DFT results

r2SCAN meta-GGA predicts that NiNb3S6 [P6322] has a largest atomic magnetic moment of 1.21 μ_B, a magnetization of 0.00 T, a modulus of the electron spin polarization P(EF) of 0.00 % and a lowest energy among non-FM spin configurations, referenced to FM of -14 meV per magnetic atom. r2SCAN meta-GGA predicts that Mo2CoNiPt3 [Pmmn] has a volume of 14.0 Å³ per atom. DFT (PBEsol) predicts that the (010) face of BaIn [Cmcm] has a surface formation energy of 0.30 J m-2. r2SCAN meta-GGA predicts that Li5AsO [Pnma] has a magnetization M of 0.00 μB/atom. r2SCAN+rVV10 gives RhAu3Sb2 [R-3m] an E_form of -0.09 eV per atom. r2SCAN meta-GGA gives rubidium metaphosphate [P212121] a B0 of 29 GPa. r2SCAN+rVV10 predicts that Au3P2 [Cmcm] (spin polarisation off) has an E_form of -0.01 eV per atom. DFT (r2SCAN) gives TiTcO4 [I41md] (start: r²SCAN) a starting DFT (r2SCAN) gap for G0W0 of 0.49 eV. r2SCAN meta-GGA gives Nb2Se3 [P21/m] a volume of 20.6 Å³ per atom. Experimentally, it has a volume of 20.02 Å³/atom (diffraction). r2SCAN+rVV10 predicts that YRhGaSb3 [P4mm] has a calculated energy band gap of 0.00 eV. r2SCAN+rVV10 predicts that GeTa2Te6 [C2/m] (spin polarisation off) has an E_form of -0.31 eV per atom. r2SCAN+rVV10 gives the (11-20) face of hexagonal cadmium telluride a surface formation energy of 0.34 J m-2. r2SCAN meta-GGA predicts that MnPt4Ag [P4/mmm] has an E_form of -0.33 eV per atom. r2SCAN+rVV10 predicts that Zr2WSe7 [P1] has a volume of 24.4 Å³ per atom. r2SCAN meta-GGA predicts that the (112) face of Li6Nb4Mn5H30 [I-4] (spin polarisation off) has a surface formation energy of 1.08 J m-2. the RPA on the spins' coupling (on r2SCAN+U's orbitals) predicts that Sr3Cr2O6 [I4/mmm] (remark: too small to rank the orders) has a RPA energy difference ΔE = E(AFM) − E(FM) of -1 meV per magnetic atom.